Calculated properties

Fe5Ni (P-6m2), on the lattice of Ru5Ni
functional: DFT (PBEsol)
remark: doubtful
mean nearest-neighbour distance: 2.551 angstrom

Hf3V2Se8Te2 (P3m1, #156), uniaxial strain ∥ [1-100]: -0.75%
functional: PBE+D3(BJ)
volume per atom: 22.7 Å^3/atom

LiCuBr2, nanosheet, in-plane uniaxial ε = -0.5%, ⊥ shortest lattice translation
functional: MACE-MPA-0 (machine-learned potential)
E_strain: 0.061 meV/atom
uniaxial membrane stress (negative in compression): -0.086 N/m

Cd5Mg3Te8 (Cm)
functional: PET-OMAD-S (machine-learned potential)
volume per atom: 33.9 Å^3/atom

ordered Ta0.5Nb0.5C (R-3m, #166), uniaxial strain ∥ [0001]: +1.5%
functional: DFT (PBEsol)
unit cell dimension a: 3.130 angstrom
c lattice constant: 15.64 angstrom
density ρ: 11.18 g/cm³
mean nearest-neighbour distance: 2.223 angstrom
smallest first-neighbour distance of niobium: 2.239 angstrom
distance from niobium to the furthest atom in its first coordination sphere: 2.239 angstrom

Ba2Ti2Fe2As4O (I4/mmm, #139), under biaxial strain of +2.4% in the (001) plane
functional: CHGNet 0.3.0 (machine-learned potential)
volume per atom: 20.7 Å^3/atom
experiment: unstrained Ba2Ti2Fe2As4O (I4/mmm): volume 20.16 Å³/atom (298 K, diffraction)

V2SiN2S2 (P-6m2)
functional: MACE-MPA-0 (machine-learned potential)
shear modulus (VRH average): 67.30 GPa
isotropic Young's modulus in the Voigt–Reuss–Hill (VRH) scheme: 176.5 GPa
C11: 266.0 GPa
C12: 133.3 GPa
C13: 74.67 GPa
C33: 307.2 GPa

ordered Cd0.4Zn0.6S0.6Te0.4 (R3m, #160)
functional: DFT (PBEsol)
volume per atom: 24.8 Å^3/atom